{"compound": "VSeTe", "space_group": "P-6m2", "method": "r2SCAN+rVV10", "magnetic moment [μB/atom]": 0.35}
{"compound": "CdGaAlS4", "system": "isolated sheet, lattice fixed to that of AlGaMgS4", "method": "r²SCAN", "remark": "doubtful", "WF [eV]": 6.75}
{"compound": "clausthalite (PbSe)", "system": "ε_biax = -0.8% in the (110) plane", "experiment": "unstrained PbSe (Fm-3m): volume = 28.67 Å³/atom (298 K, diffraction)", "method": "LDA", "average volume per atom [Å^3/atom]": 26.8}
{"compound": "GeSi3", "space_group": "R3m", "method": "PBEsol", "unit-cell edge length a [angstrom]": 3.880, "c-axis length [angstrom]": 38.01, "volumetric mass density [g/cm3]": 3.155, "average nearest-neighbor distance ⟨dNN⟩ [angstrom]": 2.366}